{"compound": "Ti3S4SeTe", "space_group": "P3m1", "system": "at 4 GPa", "method": "rev-vdW-DF2", "D(E) averaged from about 0.2 eV below to about 0.2 eV above EF [states/eV per atom]": 0.354}
{"compound": "Al₂As₂NSb", "space_group": "Imm2", "method": "vdW-DF2", "D(E) averaged from about 0.2 eV below to about 0.2 eV above EF [states/eV per atom]": 0.298}
{"compound": "Cu₂SiY", "space_group": "Cmcm", "method": "vdW-DF3-opt2", "D(E) averaged from about 0.2 eV below to about 0.2 eV above EF [states/eV per atom]": 0.496}
{"compound": "FePtNiCu", "space_group": "I-4m2", "method": "vdW-DF2", "D(E) averaged from about 0.2 eV below to about 0.2 eV above EF [states/eV per atom]": 0.561, "mean Fermi velocity ⟨vF⟩ [10⁵ m/s]": 4.135, "spin polarization near the Fermi level [%]": -42.24, "maximum local spin moment [μ_B]": 2.979}
{"compound": "S₂Se₂SnV", "space_group": "C2/m", "method": "SCAN+rVV10", "D(E) averaged from about 0.2 eV below to about 0.2 eV above EF [states/eV per atom]": 0.233, "spin polarization near the Fermi level [%]": 65.20, "maximum local spin moment [μ_B]": 1.310}
{"compound": "As₂FeHf₄Zr₂", "space_group": "Amm2", "system": "-3% uniaxial strain along [010], other dimensions held", "method": "PBEsol", "D(E) averaged from about 0.2 eV below to about 0.2 eV above EF [states/eV per atom]": 0.894, "elastic strain energy [meV atom⁻¹]": 12.83, "σ (uniaxial, tension positive) [GPa]": -7.562}
{"compound": "PdNi2AgIn2", "space_group": "Cmmm", "method": "LAK", "D(E) averaged from about 0.2 eV below to about 0.2 eV above EF [states/eV per atom]": 0.530}
{"compound": "Au₄Mg₃Nb", "space_group": "P4/mmm", "system": "+2% biaxial strain in the (001) plane", "method": "revTPSS", "remark": "doubtful: the k-mesh, or the interpolation on it, may be too coarse", "D(E) averaged from about 0.2 eV below to about 0.2 eV above EF [states/eV per atom]": 0.417}
{"compound": "CoIrRhV", "space_group": "Pmmm", "method": "HSE06", "D(E) averaged from about 0.2 eV below to about 0.2 eV above EF [states/eV per atom]": 0.341, "mean Fermi velocity ⟨vF⟩ [10⁵ m/s]": 5.676, "VRH shear modulus G [GPa]": 195.6, "Young's modulus (Voigt–Reuss–Hill average) [GPa]": 484.8, "Poisson's ratio (Voigt–Reuss–Hill average)": 0.239, "polycrystalline longitudinal sound velocity [km s⁻¹]": 6.506}
{"compound": "As₂Cs₄CuHg", "space_group": "C2/m", "method": "PBEsol", "D(E) averaged from about 0.2 eV below to about 0.2 eV above EF [states/eV per atom]": 0.515}
{"compound": "AlMo5", "space_group": "Cmmm", "method": "HSEsol", "D(E) averaged from about 0.2 eV below to about 0.2 eV above EF [states/eV per atom]": 0.631}
{"compound": "BO₄W", "space_group": "I4̄", "method": "r2SCAN-L", "D(E) averaged from about 0.2 eV below to about 0.2 eV above EF [states/eV per atom]": 0.706}
{"compound": "Al₃Hf₂Ti₂", "space_group": "P6/mmm", "system": "+3% uniaxial strain along [1-100], other dimensions held", "method": "PBEsol", "D(E) averaged from about 0.2 eV below to about 0.2 eV above EF [states/eV per atom]": 0.516, "elastic strain energy [meV atom⁻¹]": 10.77, "σ (uniaxial, tension positive) [GPa]": 6.673}
{"compound": "Al₈Pb", "space_group": "I4/mmm", "system": "on the lattice of Al8Ge", "method": "LDA", "D(E) averaged from about 0.2 eV below to about 0.2 eV above EF [states/eV per atom]": 0.406}
{"compound": "MAX-phase CGeTi₂", "method": "r2SCAN", "D(E) averaged from about 0.2 eV below to about 0.2 eV above EF [states/eV per atom]": 0.386}
{"compound": "TaMoSi3C5", "space_group": "R3m", "method": "vdW-DF2", "D(E) averaged from about 0.2 eV below to about 0.2 eV above EF [states/eV per atom]": 0.394}
{"compound": "S₂Se₂TiW", "space_group": "P3m1", "system": "on the lattice of WZrS2Se2", "method": "r2SCAN+rVV10", "D(E) averaged from about 0.2 eV below to about 0.2 eV above EF [states/eV per atom]": 0.402}
{"compound": "rock-salt NbC", "space_group": "Fm-3m", "method": "HISS", "D(E) averaged from about 0.2 eV below to about 0.2 eV above EF [states/eV per atom]": 0.276, "mean Fermi velocity ⟨vF⟩ [10⁵ m/s]": 10.75, "VRH shear modulus G [GPa]": 248.5, "Young's modulus (Voigt–Reuss–Hill average) [GPa]": 602.5, "second-order elastic constant C11 [GPa]": 759.8, "second-order elastic constant C12 [GPa]": 143.6, "experiment": "shear modulus = 198 GPa (room-temperature experiment of Brown et al. 1966), Young's modulus = 580 GPa, C11 = 620 GPa (rock salt, single crystal), C12 = 200 GPa (rock salt, single crystal)"}
{"compound": "Al₂Rh₂Y", "space_group": "I4/mmm", "system": "on the lattice of YCo2Al2", "method": "r2SCAN", "D(E) averaged from about 0.2 eV below to about 0.2 eV above EF [states/eV per atom]": 0.490, "VRH shear modulus G [GPa]": 32.40, "Young's modulus (Voigt–Reuss–Hill average) [GPa]": 92.44, "second-order elastic constant C11 [GPa]": 248.2, "second-order elastic constant C12 [GPa]": 162.3, "second-order elastic constant C13 [GPa]": 205.1}
{"compound": "TiAl3-type Pt₃V", "system": "-2% uniaxial strain along [001]", "method": "TM", "D(E) averaged from about 0.2 eV below to about 0.2 eV above EF [states/eV per atom]": 0.925, "mean Fermi velocity ⟨vF⟩ [10⁵ m/s]": 3.086, "spin polarization near the Fermi level [%]": 35.86, "maximum local spin moment [μ_B]": 0.717, "experiment": "unstrained Pt3V (phase not stated): ordered moment = 1 μB (for V, 1.7 K, atomically ordered)"}
{"compound": "HfN₄Ti₂V", "space_group": "R3m", "system": "+3% biaxial strain in the (0001) plane", "method": "mBEEF", "D(E) averaged from about 0.2 eV below to about 0.2 eV above EF [states/eV per atom]": 0.510, "elastic strain energy [meV atom⁻¹]": 26.37, "mean in-plane normal stress in the tension-positive convention [GPa]": 14.87}
{"compound": "Al₃Cu₄", "space_group": "I4/mmm", "system": "+0.5% uniaxial strain along [001]", "method": "optPBE-vdW", "D(E) averaged from about 0.2 eV below to about 0.2 eV above EF [states/eV per atom]": 0.199}
{"compound": "CrCo2Ir2ZnGa2", "space_group": "P4mm", "method": "HISS", "D(E) averaged from about 0.2 eV below to about 0.2 eV above EF [states/eV per atom]": 0.207, "spin polarization near the Fermi level [%]": -7.74, "maximum local spin moment [μ_B]": 3.729}
{"compound": "OSc₂Y₂", "space_group": "P4/mmm", "system": "at 2 GPa", "method": "r2SCAN", "D(E) averaged from about 0.2 eV below to about 0.2 eV above EF [states/eV per atom]": 1.009}
{"compound": "CeGa", "space_group": "Cmcm", "system": "+1% biaxial strain in the (001) plane", "method": "PBEsol", "remark": "doubtful", "D(E) averaged from about 0.2 eV below to about 0.2 eV above EF [states/eV per atom]": 4.016}
{"compound": "CaFeGe₂Ir", "space_group": "I4̄m2", "method": "BEEF-vdW", "D(E) averaged from about 0.2 eV below to about 0.2 eV above EF [states/eV per atom]": 0.702, "spin polarization near the Fermi level [%]": -53.05, "maximum local spin moment [μ_B]": 1.193, "MAE per atom (> 0 for easy axis) [meV atom⁻¹]": -0.426, "magnetocrystalline anisotropy energy density (positive for an easy axis) [MJ/m³]": -3.821, "orbital part of the moment on the most strongly magnetic element [μ_B]": -0.002}
{"compound": "Ca2CuO3", "space_group": "Immm", "system": "at 15 GPa", "method": "PBEsol", "D(E) averaged from about 0.2 eV below to about 0.2 eV above EF [states/eV per atom]": 0.110}
{"compound": "ordered ScZn₂.₅Cd₀.₅", "space_group": "Amm2", "method": "r2SCAN", "D(E) averaged from about 0.2 eV below to about 0.2 eV above EF [states/eV per atom]": 0.439}
{"compound": "Ta", "space_group": "Fd3̄m", "method": "HSE12", "D(E) averaged from about 0.2 eV below to about 0.2 eV above EF [states/eV per atom]": 0.574}
{"compound": "TaTiCoIn", "space_group": "P4mm", "system": "on the lattice of HfTiCoIn", "method": "LDA", "D(E) averaged from about 0.2 eV below to about 0.2 eV above EF [states/eV per atom]": 1.115, "mean Fermi velocity ⟨vF⟩ [10⁵ m/s]": 2.134, "spin polarization near the Fermi level [%]": -10.44, "maximum local spin moment [μ_B]": 0.527}
{"compound": "Al₅TaTi₄", "space_group": "P4/mmm", "method": "MVS", "D(E) averaged from about 0.2 eV below to about 0.2 eV above EF [states/eV per atom]": 0.741}
{"compound": "Ti2NbVSi4", "space_group": "Pmmm", "system": "-4.5% biaxial strain in the (010) plane", "method": "PBEsol", "D(E) averaged from about 0.2 eV below to about 0.2 eV above EF [states/eV per atom]": 0.444, "elastic strain energy [meV atom⁻¹]": 73.20, "mean in-plane normal stress in the tension-positive convention [GPa]": -20.27}